[PW91] Al2PAs (space group R3m): E_form = -0.6 eV atom⁻¹
[MACE-MPA-0 (machine-learned potential)] Ag1 Al1 O2 (space group P3m1), in the AgGaO2 lattice: lowest optical-branch frequency at the BZ center (negative for an imaginary mode) = 60.69 cm-1
[DFT (LDA)] Nb1 Se2 (space group P63/mmc): E_form = -0.9 eV atom⁻¹
[r2SCAN+rVV10] cubic RbCdCl3: volume per atom = 28 A^3/atom; vs experiment: RbCdCl3 (Pnma): volume = 26.90 Å³/atom (diffraction)
[DFT-PBE] Br1 Cl1 Fe1, ultrathin sheet: average DOS within approximately ±0.2 eV of the Fermi level = 0.916 states/eV per atom, spin polarization near the Fermi level = -100 %, highest spin moment of any atom = 3.590 Bohr magnetons
[revPBE] Ge1 Sb2 Se4, ultrathin sheet (remark: doubtful): ionisation energy = 5.7 eV
[DFT (LDA)] CdZnS2 (space group P3m1), -0.5% biaxial strain in the (0001) plane: theoretical energy gap = 1.2 eV
[SCAN] Co1 Mo2 Ni1 Si8 (space group P2/m): volume per atom = 14 A^3/atom
[DFT (LDA)] Al2 Ga3 In1 N6 (space group Cm), biaxial ε∥ = -3%, (001) plane (remark: doubtful): direction-averaged hole mass mh (harmonic mean) = 0.653 m_e
[DFT-r2SCAN] Re4 S2 Se1 Te5 (space group P3m1) (remark: doubtful: it includes the strain energy of another functional's geometry): E_form = 0.1 eV atom⁻¹
[TPSS] Hf1 O4 Sn1 (space group P21212): theoretical lowest direct band-gap energy E_dir = 3.279 eV
[DFT-PBE] M'-YTaO4 (space group P2/c), +1.6% biaxial strain in the (001) plane: theoretical lowest direct band-gap energy E_dir = 4.367 eV; vs experiment: unstrained YTaO4 (C2/c): band gap = 5.0 eV (transmittance)